First-principles data

ordered Cs0.5Rb0.5LiHgS2 [Cmm2, No. 35]; r2SCAN+D3(BJ)-ATM (remark: doubtful); hole mass (harmonic mean over directions) 1.187 m_e
SrRhGeSi2 [I4mm, No. 107]; PBEsol (remark: without LO-TO splitting); highest zone-center phonon frequency 353 cm-1
ScBr2I [Cmcm]; PBEsol; volume 31.9 Å³/atom
VNi [P4/mmm]; SOGGA11; elastic Debye temperature 451.0 K
PdGa [Pm-3m]; TM; density of states within about 0.2 eV of the Fermi level 0.345 states/eV per atom; mean Fermi velocity 8.603 10⁵ m/s
Hf3Sn [Pm-3m]; LDA (VWN); density of states within about 0.2 eV of the Fermi level 1.026 states/eV per atom; mean Fermi velocity 3.116 10⁵ m/s
MgSc3O [Pm-3m, No. 221]; r2SCAN; lowest optical phonon at the zone centre (negative if imaginary) 208.2 cm⁻¹
dhcp gold; PBEsol; volume 17.0 Å³/atom; vs expt.: Au (Fm-3m): volume = 16.88 Å³/atom (293 K, diffraction)
FeCoNi4 [Pmm2]; optB88-vdW; density of states within about 0.4 eV of the Fermi level 1.134 states/eV per atom; spin polarisation near the Fermi level -57.90 %; largest spin moment on one atom 2.600 μB
ordered AlAs0.5Sb0.5 [Pmm2, No. 25]; PET-MAD-S 1.6 (machine-learned potential); elastic Debye temperature 322.3 K
ordered Cd0.25Zn0.75Te [P-4m2, No. 115], +1.6% biaxial strain in the (001) plane, other dimensions held; r2SCAN; mean distance to the nearest neighbour 2.705 Å; shortest distance from Cd to its first shell of neighbours 2.839 Å; longest distance from Cd to its first shell of neighbours 2.839 Å
macedonite (PTO), +0.75% shear strain between [001] and [100]; PBEsol; energy relative to the unstrained cell 0.122 meV/atom; shear stress 0.410 GPa
K2NaNbO4 [I-4, No. 82]; PBEsol; elastic constant C33 28.73 GPa; elastic constant C44 19.66 GPa; Poisson's ratio (Hill average) 0.359; longitudinal speed of sound in a polycrystal 4.007 km/s; transverse speed of sound in a polycrystal 1.880 km/s; elastic Debye temperature 236.4 K
CaAuSi [Pmma, No. 51]; PBEsol (remark: doubtful); density of states within about 0.2 eV of the Fermi level 0.316 states/eV per atom
ordered RbAuSe0.5S0.5 [Amm2, No. 38]; r2SCANh+SOC; theoretical band gap 2.64 eV
TiCrNiAl [F-43m], +1.2% uniaxial strain along [001]; r2SCAN; net magnetic moment 1.25 μB/atom
ordered Hg0.5Cd0.5S0.5Se0.5 [P6_3mc, No. 186]; r2SCAN; formation energy -0.50 eV/atom
Au2AgAl [P4/mmm, No. 123], on the lattice of Au2AgZn; HSE06; theoretical band gap 0.00 eV
AgZnF3 [Pm-3m, No. 221]; TASK; theoretical band gap 3.30 eV
Mg3PtCu2 [P4/mmm]; r2SCAN; density 7.150 g/cm³; mean distance to the nearest neighbour 2.705 Å; lattice constant a 3.120 Å; lattice constant c 9.425 Å; mean distance from the Cu site to its 14 nearest neighbours 2.886 Å
PtPdCu2 [Fm-3m, No. 225]; r2SCAN; volume 13.4 Å³/atom
Pd2Mg3 [P-3m1, No. 164]; MACE-MPA-0 (machine-learned potential); bulk modulus 62 GPa
Na3O4F [I4/mmm, No. 139]; SevenNet-l3i5 (machine-learned potential); lowest optical phonon at the zone centre (negative if imaginary) -132.2 cm⁻¹
SrAg2O2 [P-3m1, No. 164]; SevenNet-0 (machine-learned potential) (remark: without LO-TO splitting); highest zone-center phonon frequency 374 cm-1
YSc2AlInN5 [Cm, No. 8]; r2SCAN+D3(BJ) (remark: doubtful: it includes the strain energy of another functional's geometry); formation energy -1.49 eV/atom
WRuAg2 [Amm2]; r2SCAN+SOC; theoretical band gap 0.00 eV
ordered LaSn0.25Ge0.75 [Cm, No. 8], -3% biaxial strain in the (010) plane; SCAN; theoretical band gap 0.00 eV
OF2 [I41/amd], at 1 GPa; PET-OMat-S+D3(BJ) (machine-learned potential) (remark: without LO-TO splitting); highest zone-center phonon frequency 950 cm-1
Na3VS2Se2 [Cmm2, No. 35]; r2SCAN; volume 41.4 Å³/atom
Tl2PbCl6 [P-3m1, No. 164]; r2SCAN; mean electron effective mass 0.65 m_e
In3Al3P5Bi [P3m1]; PBEsol; formation energy -0.23 eV/atom
CaAlSbO [P63mc]; PBEsol; theoretical smallest direct gap 1.292 eV